Computed values

We ran r2SCAN with spin-orbit coupling on ordered Mg0.25Hg0.75Te (I-42m, no. 121) and found that its linear coefficient of the conduction edge's spin splitting in r2SCAN is 0.11 eV Å, its share of Rashba's pattern in the conduction edge's spins in r2SCAN is 0.00 %, its share of the conduction edge's spins on one axis in r2SCAN is 50 %, its overall share of the conduction edge's spins on one axis in r2SCAN is 50 % and its valley splitting of the valence edge in r2SCAN is 0.000 meV.

We ran DFT-r2SCAN on Hf2NbIn (Cmcm, no. 63) and found that its shear modulus is 51 GPa and its Young's modulus is 133 GPa.

We ran DFT-r2SCAN on H in an interstitial position in Gd3AlO6 (Cmc21, no. 36) and found that its binding energy of one added H atom is -2.33 eV, its volume that one added H atom takes up is 1.6 Å³ and its change of the cell's net moment with one H atom added is -1 μB.

We ran r2SCAN+D4 on Au2O(SeO3)2 (Pba2, no. 32) and found that its formation energy is -0.50 eV per atom.

We ran DFT-r2SCAN on the (2 1 1) surface of Na3Sn (I4/mmm, no. 139) and found that its work function is 2.56 eV.

We ran r2SCAN+rVV10 on La3GeTe2 (Immm, no. 71) and found that its shear modulus is 34 GPa and its Young's modulus is 85 GPa.

We ran DFT-r2SCAN on the (4 0 1) surface of Hf5Zr2N2 (C2/m, no. 12) and found that its surface energy is 1.63 J/m².

We ran DFT-r2SCAN on MnFeP2 (Pmc21, no. 26) and found that its net magnetic moment is 0.00 μB per atom.

When ordered Cs0.5Na2.5Bi (P3m1, no. 156) is calculated with r2SCAN+rVV10, the shear modulus is 7 GPa and the Young's modulus is 19 GPa.

Experiment gives Ca3Al2Si3O12 (Ia-3d) a shear modulus of 107 GPa (grossular garnet). We ran DFT-r2SCAN on grossular (Ca3Al2Si3O12) and found that its shear modulus is 109 GPa and its Young's modulus is 269 GPa.

We ran r2SCAN+rVV10 on ZrNbSe4 (P2/m, no. 10) and found that its formation energy is -1.23 eV per atom.

When the (0 2 1) surface of ZrGe2 (Cmcm, no. 63) is calculated with DFT-r2SCAN, the surface energy is 1.12 J/m².

We ran DFT-HSE06 on Sr3ZnGa8(SeO3)16 (P1, no. 1) and found that its formation energy is -1.31 eV per atom.

When the (001) surface of Ce2Ni3Ru3B4 (P2/m) is calculated with the study of adsorption in the RPA (on RPBE's orbitals and structures), the energy of CO on one atom less that at its best other site, in the RPA is -0.01 eV.

When In3VO6 (R-3, no. 148) (start: r²SCAN+U) is calculated with spin-polarised G0W0 from r2SCAN+U, the margin from the conduction edge up to the lowest empty d level by G0W0 from r2SCAN+U is 1.34 eV.

When AgCrSe2 (R3m) is measured, the band gap is 0.5 eV (ordered layered phase, single crystal, optical conductivity from reflectivity). When AgCrSe2 (R3m) is calculated with DFT-HSE06, the calculated band gap is 1.24 eV.

When AcNbO4 (I41/a, no. 88) is calculated with DFT-r2SCAN, the net magnetic moment is 0.00 μB per atom.

When AgZnGaSe3 (C222, no. 21) is calculated with r2SCAN+rVV10, the formation energy is -0.59 eV per atom.

We ran DFT-r2SCAN on the (2 0 1) surface of CaAu2Sn3 (C2/m, no. 12) and found that its adsorption energy of COOH by r2SCAN is -1.49 eV, its adsorption energy of HCOO by r2SCAN is -3.33 eV and its adsorption energy of COOH less that of HCOO by r2SCAN is 1.836 eV.

We ran DFT-r2SCAN on CeRh6Ge4 (P-6m2) and found that its bulk modulus is 189 GPa.

Experimentally, CaCO3 (Pnma) has a density of 2.94 g/cm³ (aragonite, 298 K). Experimentally, CaCO3 (R-3c) has a cohesive energy of 5.916 eV per atom. When aragonite (CaCO3) is calculated with DFT-r2SCAN, the density is 2.97 g/cm³, the energy above competing phases is -223 meV/atom and the cohesive energy is 6.08 eV/atom.

We ran DFT-HSE06 on BePbP2 (I-42d, no. 122) and found that its calculated least direct gap is 0.91 eV and its calculated band gap with spin-orbit coupling is 0.69 eV.

We ran G0W0 from r2SCAN on K2B4O5(OH)4·H2O (P-1, no. 2) and found that its calculated least direct gap by G0W0 with spin-orbit coupling is 8.98 eV and its calculated excess of the least direct gap over the band gap by G0W0 with spin-orbit coupling is 0.05 eV.

When Ba2SrMoO6 (P21/c, no. 14) is calculated with DFT-r2SCAN, the density is 5.83 g/cm³, the energy above competing phases is -16 meV/atom and the cohesive energy is 5.72 eV/atom.